We ran r2SCAN, harmonic on hexagonal LaGa2 [P6/mmm, No. 191] (element: Ga) and found that its lowest zone-center optical phonon frequency from r2SCAN (imaginary modes shown as negative) is 60 cm⁻¹, its ω_max(Γ) (r2SCAN, no LO-TO splitting) is 246 cm⁻¹, its r2SCAN frequency of the softest cell-doubling mode (imaginary shown as negative) is 36 cm⁻¹, its most negative vibrational frequency with the r2SCAN meta-GGA (0 if all frequencies are real) is 0 cm⁻¹, its r²SCAN maximum phonon frequency ω_max is 247 cm⁻¹ and its average phonon frequency (r2SCAN) is 128 cm⁻¹.
We ran r²SCAN on orthorhombic Y2CuS [Cmcm, No. 63] and found that its formation energy from the elements is -1.28 eV atom⁻¹.
When rhombohedral CdGaPS [R3m, No. 160] is calculated with r²SCAN, the formation energy from the elements is -0.63 eV atom⁻¹.
When cubic ordered Mg0.125Zn0.875Te [F-43m, No. 216] is calculated with r2SCAN+rVV10, the formation energy from the elements is -0.58 eV atom⁻¹.
When orthorhombic CdGeAsP [I212121, No. 24] is calculated with HSE, the calculated energy band gap is 1.13 eV.
We ran strained cells' levels (r2SCAN, without spin-orbit coupling) on monoclinic CaBi4O9 [P2/c, No. 13] and found that its hole deformation potential Ξh is 2.0 eV.
We ran r²SCAN on triclinic PbAuO2 [P-1, No. 2] and found that its shear modulus G is 17 GPa and its elastic modulus is 47 GPa.
When tetragonal BaCaTi2O6 [I4mm, No. 107] is calculated with HSE, the calculated minimum direct energy gap is 3.67 eV, the calculated band gap with SOC is 3.67 eV, the ρ is 4.91 g cm⁻³ and the E_hull (compound itself excluded from the hull) is 40 meV per atom.
When tetragonal RbNi4As3 [P4/mmm, No. 123] is calculated with GGA-PBEsol, the B0 is 62 GPa.
We ran r²SCAN on hexagonal LaGaBi2 [P6/mmm, No. 191] and found that its principal plasma energy ratio ħω_p,mid/ħω_p,max is 0.58, its solar absorptance of a flat surface is 40 %, its visible light transmittance of a film 10 nm thick is 29 %, its −ε1/ε2 at 633 nm is 0.12, its reflectivity R(λ = 633 nm) is 54 % and its difference in %R between polarizations (λ = 633 nm) is 16 points.
When a (017)-oriented orthorhombic Pr3Cu4Si4 surface [Immm, No. 71] is calculated with r²SCAN, the E_surf is 1.28 J/m².
We ran r2SCAN+rVV10 on orthorhombic YNiGa [Pnma, No. 62] and found that its shear modulus G is 32 GPa and its elastic modulus is 86 GPa.
We ran r²SCAN on hcp iron and found that its calculated energy band gap is 0.00 eV. As measured, Fe (Im-3m) has a band gap of 0 eV (a metal, no gap).
We ran r²SCAN on the (100) surface of Mg2SiSe4 [Pnma] and found that its ionization energy is 6.31 eV.
We ran r²SCAN on tetragonal MgAg5Al2 [I4/mmm, No. 139] and found that its root-mean-square band velocity at EF is 12.40 10⁵ m/s, its plasma frequency ωp along a is 7.17 eV, its plasma energy along the b direction is 7.17 eV and its Drude plasma frequency for E ∥ c is 7.65 eV.
When monoclinic LiMnCl3 [C2/m, No. 12] is calculated with r2SCAN+U+rVV10, the shear modulus G is 18 GPa and the elastic modulus is 44 GPa.